Computed values

1. In$_{5}$GaP$_{2}$Sb$_{4}$ (#8), (001) plane strained biaxially by +2%, remaining dimensions unchanged: DFT (PBE) E$_{strained}$ − E$_{unstrained}$ 7.785 meV atom⁻¹, mean biaxial stress (tension positive) 1.889 GPa
2. CaVS$_{3}$ (#99), ferromagnetic (001) sheets with alternating magnetization: DFT (PBE) cell length a 4.445 Å, c-axis lattice parameter 5.728 Å, calculated density 2.747 g cm⁻³, mean distance to the closest neighbouring atom 2.371 Å
3. SrBaTi$_{2}$O$_{6}$ (#123): DFT (PBE) CBM effective mass 0.55 m_0
4. Mg2GeSiO6 (Cc), +1.2% biaxial strain in the (010) plane: DFT (PBEsol) longest Mg–neighbour distance in the first coordination sphere 2.447 Å, out-of-plane strain ε$_{⊥}$ for the (010) orientation -0.953 %
5. NaH$_{6}$TeO$_{6}$F (#146): DFT (PBEsol) CBM effective mass 0.73 m_0
6. Cs2SrV4O12 (P4/mmm), at 6 GPa: DFT (PBEsol) cell length a 7.695 Å, c-axis lattice parameter 5.382 Å, calculated density 3.903 g cm⁻³, mean distance to the closest neighbouring atom 1.862 Å, shortest bond length from V to its first coordination sphere 1.636 Å, longest V–neighbour distance in the first coordination sphere 1.770 Å; vs lab value: Cs2SrV4O12 (P4/mmm) at ambient pressure: a = 7.916, c = 5.58 Å (diffraction)
7. Bi$_{4}$Te$_{2}$Se (#166), uniaxially strained by +0.8% along [1$\bar{1}$00]: PBE+D3(BJ) average strain perpendicular to the loading direction -0.284 %
8. TaMo$_{2}$ (#69), in the WMo$_{2}$ lattice: DFT (r2SCAN) D(E) averaged from about 0.2 eV below to about 0.2 eV above E$_{F}$ 0.478 states/eV per atom, mean magnitude of the group velocity on the Fermi surface 8.017 10⁵ m/s
9. SbVSe$_{4}$, freestanding sheet, uniaxial strain ε$_{yy}$ = +0.8%, y in-plane and ⊥ shortest lattice vector: HSEsol maximum atom-resolved spin moment 1.677 Bohr magnetons
10. SiO$_{2}$ (#12): non-SCC DFTB (tight binding) energy relative to anatase -43.48 meV atom⁻¹
11. AgScS2 (R3m): DFT (PBEsol) calculated density 4.496 g cm⁻³, mean distance to the closest neighbouring atom 2.480 Å, cell length a 3.701 Å, c-axis lattice parameter 20.27 Å, mean bond length between the Sc site and its 6 nearest neighbours 2.571 Å
12. ScGeSe$_{2}$I (#119): MACE-MPA-0 (machine-learned potential) volume per atom 31.4 Å^3/atom
13. LiGaO$_{2}$ (#123), uniaxially strained by -0.8% along [001]: SevenNet-l3i5+D3(BJ) (machine-learned potential) lowest optical-branch frequency at the BZ center (negative for an imaginary mode) 82.79 cm^-1
14. CuPt-ordered InAlP$_{2}$ (#160), uniaxially strained by +1.5% along [11$\bar{2}$0]: DFT (PBE) E$_{strained}$ − E$_{unstrained}$ 1.613 meV atom⁻¹, longitudinal stress in uniaxial tension (+) or compression (−) 1.464 GPa
15. AlBAs$_{2}$ (#187): PBE+D3(BJ) volume per atom 21.0 Å^3/atom
16. GaAlBN3 (P3m1), at 4 GPa: DFT (PBE) cell length a 2.974 Å, c-axis lattice parameter 7.282 Å, calculated density 4.451 g cm⁻³, mean distance to the closest neighbouring atom 1.730 Å, shortest bond length from Al to its first coordination sphere 1.848 Å, longest Al–neighbour distance in the first coordination sphere 1.881 Å